Formula  Symmetry  System  Theory  Remark  Result  measured
PtSnMoS$_6$ (platinum tin molybdenum sulfide)  P3m1  -  PET-OMat-S (machine-learned potential)  doubtful: it includes the strain energy of another functional's geometry  formation energy per atom -0.4 eV per atom  -
InVSe$_4$ (indium vanadium selenide)  Pmn2$_1$  +1.6% biaxial strain in the (001) plane  DFT-LDA  doubtful: the average over energy may be far from the value at the Fermi level itself, and can even change the other way  density of states within about 0.4 eV of the Fermi energy 0.598 states/eV per atom  -
Sb$_2$Te$_3$  R$\bar{3}$m  +0.5% biaxial strain in the (0001) plane  PBE+D3(BJ)  -  lowest q = 0 optical phonon frequency ν$_{opt}$ (minus sign if imaginary) 51.93 cm⁻¹  -
Cs2AgCrCl6  P-3m1  +2% uniaxial strain along [11-20]  GGA-PBE  -  mean atomic volume 32 A^3/atom  -
cubic SrSnO$_3$  -  -  HSE06@PBE  -  theoretical band gap 3.2 eV  SrSnO3 (Pnma): band gap 3.93 eV
beta-PtO$_2$  -  +2.4% biaxial strain in the (001) plane  r2SCAN meta-GGA  -  lowest q = 0 optical phonon frequency ν$_{opt}$ (minus sign if imaginary) 169.5 cm⁻¹  -
Mo$_3$IrO$_8$ (molybdenum iridium oxide)  R$\bar{3}$  -2.4% biaxial strain in the (0001) plane, other dimensions held  r2SCAN meta-GGA  -  total magnetic moment per atom 0.4 Bohr magnetons per atom  -
Zn$_4$ZrP$_2$As$_2$  P4/mmm  -  GGA-PBEsol  -  density of states within about 0.2 eV of the Fermi energy 0.180 states/eV per atom  -
Ge$_3$Si$_8$C  Cm  -1.5% uniaxial strain along [100]  LDA+SOC  -  density of states within about 0.4 eV of the Fermi energy 0.086 states/eV per atom  -
Rb$_2$KNi$_2$O$_4$ (rubidium potassium nickel oxide)  Cmcm  -  PBE+U  -  formation energy per atom -1.3 eV per atom  -
MgNb$_2$O$_6$ (magnesium niobium oxide)  P4$_2$/mnm  -  SevenNet-0 (machine-learned potential)  -  formation energy per atom -2.6 eV per atom  MgNb2O6 (Pbcn): formation enthalpy -2576 kJ/mol, or -2.966 eV/atom (powder, DSC heat of reaction of MgO with Nb2O5)
intermetallic NiMo  P4/mmm  -  SevenNet-0 (machine-learned potential)  -  lowest q = 0 optical phonon frequency ν$_{opt}$ (minus sign if imaginary) 150.1 cm⁻¹  -
TaNbP2  C2  C2 order  HSE03  doubtful: the gap is so narrow that the bands may be crossed or inverted  theoretical band gap 0.1 eV  -
Zn$_3$P$_2$ (zinc phosphide)  Ia$\bar{3}$  -  GGA-PBE  -  mean atomic volume 19 A^3/atom  Zn3P2 (P42/nmc): volume 18.59 Å³/atom (diffraction)
LiCuB$_2$C$_2$  Imm2  -  GGA-PBEsol  -  mean atomic volume 8 A^3/atom  -
CsMn2P2  I4/mmm  -  MACE-MPA-0 (machine-learned potential)  -  formation energy per atom -0.5 eV per atom  -
ordered InSe$_{0.5}$S$_{0.5}$  -  2D sheet  GGA-PBEsol  doubtful  CBM depth below vacuum 4.5 eV  -
Fe$_3$SSe$_2$  P4/nmm  -  rev-vdW-DF2  -  unit-cell parameter a 3.626 angstrom; c-axis lattice parameter 15.85 angstrom; mass density 5.699 g/cm³; mean nearest-neighbour distance 2.229 angstrom  -
GaAlAsSb  R3m  +2.4% biaxial strain in the (0001) plane  PET-OMAD-S (machine-learned potential)  -  lowest q = 0 optical phonon frequency ν$_{opt}$ (minus sign if imaginary) 54.47 cm⁻¹  -
NiBi$_2$Te$_4$ (nickel bismuth telluride)  -  2D sheet  GGA-PBEsol  -  work function Φ 4.4 eV  -
Ba3SrNb2O9  P63/mmc  +0.75% uniaxial strain along [1-100]  GGA-PBEsol  -  unit-cell parameter a 6.018 angstrom; c-axis lattice parameter 15.83 angstrom; mass density 5.574 g/cm³; mean nearest-neighbour distance 2.152 angstrom; shortest O nearest-neighbour distance 1.875 angstrom; longest O–neighbour distance in the first coordination sphere 2.158 angstrom  unstrained Ba3SrNb2O9 (P63/mmc): a = 6.064, c = 15.38 Å (diffraction)
SnGeSe2  Pmc21  -  MS2  doubtful: it includes the strain energy of another functional's geometry  formation energy per atom -0.3 eV per atom  -
intermetallic PdCo  P$\bar{3}$m1  -2% biaxial strain in the (0001) plane  GGA-PBE  not the ground state  unit-cell parameter a 2.635 angstrom; c-axis lattice parameter 8.652 angstrom; mass density 10.56 g/cm³; mean nearest-neighbour distance 2.530 angstrom; shortest Pd nearest-neighbour distance 2.635 angstrom; longest Pd–neighbour distance in the first coordination sphere 2.882 angstrom  -
Hf3SnO8  Amm2  -  HSE06@PBE  -  theoretical lowest direct band-gap energy E$_{dir}$ 4.444 eV  -
TiSn$_3$Se$_8$ (titanium tin selenide)  R$\bar{3}$m  on the lattice of TiSn3S8  GGA-PBEsol  -  density of states within about 0.4 eV of the Fermi energy 0.391 states/eV per atom  -
ordered PtS$_{0.5}$Se$_{1.5}$  P$\bar{1}$  -  PW91  doubtful: it includes the strain energy of another functional's geometry  formation energy per atom -0.4 eV per atom  -
InGa3S4  P3m1  on the lattice of InGa3Se4  DFT-LDA  -  harmonic mean of the directional hole effective masses 0.490 m0  -
Cr2F5  C2/c  no spin  r2SCAN meta-GGA  doubtful: it includes the strain energy of another functional's geometry  total energy with respect to the ferromagnetically initialized calculation 2704 meV per Cr atom  -
intermetallic Sm$_2$Fe$_{15}$In$_2$  R$\bar{3}$m  -  GGA-PBE  -  mean atomic volume 15 A^3/atom  -
ScTeCl  -  2D sheet, +3% biaxial strain in its plane  GGA-PBE  doubtful  ionization potential (IP) 5.1 eV  -
Hg2PbP2  P-4m2  at 3 GPa  GGA-PBE  -  density of states within about 0.2 eV of the Fermi energy 0.456 states/eV per atom  -
monoclinic Br$_2$LiN$_2$Sc  #14  -  PET-MAD-S 1.6 (machine-learned potential)  -  bulk modulus 38 GPa  -